PET-OMAD-S (machine-learned potential) gives W3Ti2Si2C7 (space group R3m) (at 3 GPa) a volume per atom of 11.9 Å³ per atom.
MACE-MPA-0 (machine-learned potential) gives Au4CuIn (space group F-43m) (remark: without LO-TO splitting) a highest optical phonon frequency at Γ of 218 cm-1.
In the lab, Li3TaO4 (C2/c) at ambient pressure shows a volume of 9.39 Å³/atom (diffraction). DFT-PBEsol predicts that beta-Li3TaO4 (space group C2/c) (at 5 GPa) has a volume per atom of 8.9 Å³ per atom.
DFT-PBEsol predicts that Rh5Pd2Zn (space group I4/mmm) (on the lattice of Pt5Pd2Zn) has a calculated band gap Eg of 0.00 eV.
RPA@r2SCAN gives VTa₂TiC₃ (space group R3m, rhombohedral) a formation enthalpy of -0.66 eV per atom.
As measured, PbO2 (plattnerite, P42/mnm) has a formation enthalpy of -277.4 kJ/mol (298.15 K). TM predicts that PbO₂ (space group I4₁/amd, tetragonal) has a formation enthalpy of -0.87 eV per atom.
PET-OMat-S (machine-learned potential) gives LiPAsN (space group I2₁2₁2₁, orthorhombic) a volume per atom of 14.4 Å³ per atom.
PET-OMat-S (machine-learned potential) predicts that Cu₃V (space group Fm3̄m, cubic) (remark: without LO-TO splitting) has a highest optical phonon frequency at Γ of 256 cm-1.
In experiments on In2Au (Fm-3m), the volume is 22.91 Å³/atom (diffraction). hybrid DFT (HSE06) predicts that blue gold (In₂Au) has a volume per atom of 23.8 Å³ per atom.
DFT-PBEsol predicts that GeSi₂O₆ (space group C222, orthorhombic) (biaxial ε∥ = -0.8%, (001) plane) has a calculated band gap Eg of 4.41 eV.
Experiment gives N2O5 (P63/mmc) at ambient pressure a volume of 11.89 Å³/atom (diffraction). MACE-MPA-0+D3(BJ) (machine-learned potential) predicts that nitronium nitrate (N₂O₅) (space group P6₃/mmc, hexagonal) (under 1 GPa) has a volume per atom of 12.0 Å³ per atom.
PET-MAD-S 1.6+D3(BJ) (machine-learned potential) predicts that C₇H₉N (space group C2/c, monoclinic) (under 3 GPa) has a min. optical phonon freq. at Γ (imag. as negative) of 46.84 cm-1.